Computed values

GaPO4 (C222_1, #20)
functional: AM05
average high-frequency dielectric constant: 2.536
directionally averaged long-wavelength refractive index: 1.592
expt.: GaPO4 (P3121): electronic permittivity = 2.57 (optical); GaPO4 (cristobalite type): refractive index = 1.56 (at 589 nm)

Ga3NP2 (Imm2, #44)
functional: PBEsol
enthalpy of formation: -0.35 eV per atom

2H-WS2 (P6_3/mmc, #194), +1.5% biaxial strain in the (0001) plane
functional: rev-vdW-DF2
calculated electronic band gap: 0.92 eV
expt.: unstrained WS2 (2H, P63/mmc): band gap = 1.35 eV (bulk)

SiC (I212121)
functional: vdW-DF2
cell volume per atom: 11.7 Å3/atom
expt.: SiC (27-layer polytype, R3m): volume = 10.34 Å³/atom (diffraction)

ScSbO4 (Cmmm, #65)
functional: r²SCAN
cell volume per atom: 11.9 Å3/atom

InTiGa2 (P4/mmm, #123)
functional: HSE06
min. optical phonon freq. at Γ (imag. as negative): 111.0 cm^-1

Rb2AgAlCl6 (Fm-3m, #225)
functional: DD-r2SCANH
calculated minimum vertical band gap: 5.597 eV

La2NiSn (R3m, #160)
functional: SOGGA11
remark: doubtful: the cell isn't fully relaxed
near-Fermi-level density of states (DOS, window half-width ≈ 0.2 eV): 0.497 states/eV per atom
Fermi velocity averaged over the Fermi surface: 3.670 10⁵ m/s

SrRuRhP2 (I-4m2)
functional: LAK
calculated electronic band gap: 0.00 eV

AgSnSeF (P4/nmm, #129)
functional: N12
electron effective mass: 0.27 m_e

kesterite Ag2ZnSnTe4, +1.5% biaxial strain in the (001) plane
functional: LDA
cell volume per atom: 30.9 Å3/atom

BeZnTe2 (R3m, #160), +4.5% biaxial strain in the (0001) plane
functional: DD-PBE0
calculated electronic band gap: 2.22 eV

TeS (P1, #1), -3% biaxial strain in the (001) plane, other dimensions held
functional: PBEsol
energy relative to the unstrained structure: 7.734 meV per atom
average in-plane stress (tensile positive): -1.776 GPa

Al2NP (R3m, #160), -4.5% biaxial strain in the (0001) plane
functional: r²SCAN
out-of-plane strain ε_⊥ for the (0001) orientation: 2.090 %

Ba2AgPO6 (I4/m, #87)
functional: HISS
cell volume per atom: 12.6 Å3/atom

Sn2Ge2S3Se (Cm, #8), +1% biaxial strain in the (001) plane
functional: r²SCAN
remark: doubtful: it relaxed to a cell whose proportions differ from the given one's by over 8%
energy relative to the unstrained structure: 0.692 meV per atom
average in-plane stress (tensile positive): 0.444 GPa

Cu2HgSnTeSe3 (Cm, #8)
functional: HISS
calculated electronic band gap: 0.76 eV

Sn2TiSe6 (R-3, #148)
functional: SevenNet-l3i5 (machine-learned potential)
remark: doubtful: it includes the strain energy of another functional's geometry
enthalpy of formation: -0.59 eV per atom

vacancy-ordered double perovskite Rb2SnCl6 (Fm-3m), +2% uniaxial strain along [001], other dimensions held
functional: r²SCAN
energy relative to the unstrained structure: 0.753 meV per atom
uniaxial stress (tension positive): 0.403 GPa

Sr3Ga2O6 (I4/mmm, #139)
functional: optPBE-vdW
calculated electronic band gap: 1.08 eV

CsRbSbF5 (Amm2), +1.6% biaxial strain in the (100) plane, other dimensions held
functional: HSE06
calculated electronic band gap: 6.07 eV

HfNi6Al (P-6m2, #187), on the lattice of HfNi6Sn
functional: PBEsol
basal-plane ρ_e-ph at 300 K: 42.73 μΩ cm
phonon-limited electrical resistivity ρ_c at 300 K: 20.62 μΩ cm
λ: 0.222
electron MFP at 300 K: 8.955 nm

Y2In3Ga3N8 (P3m1, #156)
functional: LDA
remark: doubtful: it includes the strain energy of another functional's geometry
enthalpy of formation: -0.68 eV per atom

LaTaO4 (I4_1/a, #88)
functional: SevenNet-l3i5+D3(BJ) (machine-learned potential)
enthalpy of formation: -3.28 eV per atom

KRb3Pt2H4 (P-4m2, #115), -2.4% uniaxial strain along [100]
functional: HLE17
calculated electronic band gap: 2.93 eV

CaSn2 (P-3m1, #164), +1.5% uniaxial strain along [11-20]
functional: r²SCAN
min. optical phonon freq. at Γ (imag. as negative): 128.8 cm^-1

TiSiO4 (I41/a)
functional: PET-OMat-S (machine-learned potential)
cell volume per atom: 9.1 Å3/atom

CaOsRuO6 (P312, #149), on the lattice of SrOsRuO6
functional: MACE-MPA-0 (machine-learned potential)
remark: without LO-TO splitting
maximum zone-center phonon frequency (no LO-TO splitting): 563 cm^-1

Cu2SiS2Te (Imm2, #44), at 12 GPa
functional: r²SCAN
cell volume per atom: 17.8 Å3/atom

PtCu3 (Pmmm)
functional: PET-OMAD-S (machine-learned potential)
remark: without LO-TO splitting
maximum zone-center phonon frequency (no LO-TO splitting): 234 cm^-1

foordite (SnNb2O6)
functional: DD-RSH-CAM
calculated electronic band gap: 2.83 eV
expt.: band gap = 2.3 eV

MgCd2Se2Te (Imm2, #44)
functional: N12
calculated electronic band gap: 1.04 eV